First-principles data

Sn$_{2}$FeBa$_{3}$O$_{9}$ (space group P$\bar{3}$m1) was studied in DFT-HSE06, where its highest spin moment of any atom equals 3.827 Bohr magnetons.
Measurements on Ta2SrBa3O9 (P63/m) at ambient pressure find a volume of 16.35 Å³/atom (diffraction). Within MACE-MPA-0 (machine-learned potential), 6H-Ta$_{2}$SrBa$_{3}$O$_{9}$ (at 9 GPa) is found to have a volume per atom of 16 Å³/atom.
C$_{6}$F$_{4}$S$_{4}$ (space group P2$_{1}$/c) was studied in rVV10, where its calculated band-gap energy equals 0.8 eV.
Within DFT-r2SCAN, Cu2HgSnSSe3 (space group Cm) is found to have an a-axis lattice constant of 8.193 angstrom, a unit-cell parameter b of 8.203 angstrom, a c-axis lattice parameter of 6.981 angstrom, a density ρ of 6.231 g/cm3 and a mean nearest-neighbor separation of 2.400 angstrom.
Ru2NiAl (space group P4/mmm) was studied in DFT-r2SCAN, where its Debye characteristic temperature from elastic data equals 522.0 K.
Within DFT-PBEsol, B11 AuTi (space group P4/nmm) (+1.5% biaxial strain in the (110) plane) is found to have a 589 nm reflectivity of 58.18 %, an index of refraction n for 589 nm light of 3.353, an absorption index k at 589 nm of 3.623, an index of refraction n for 193 nm light of 1.327 and an absorption index k at 193 nm of 2.211.
MoW$_{2}$Se$_{6}$ (space group P$\bar{6}$m2) was studied in r2SCAN+D3(BJ), where its hole effective mass m$_{h}$* harmonically averaged over directions equals 0.910 m_e.
HfLi$_{2}$K$_{2}$Se$_{4}$ (space group C2/m) was studied in rev-vdW-DF2 (remark: doubtful: it includes the strain energy of another functional's geometry), where its formation energy per atom equals -1.4 eV per atom.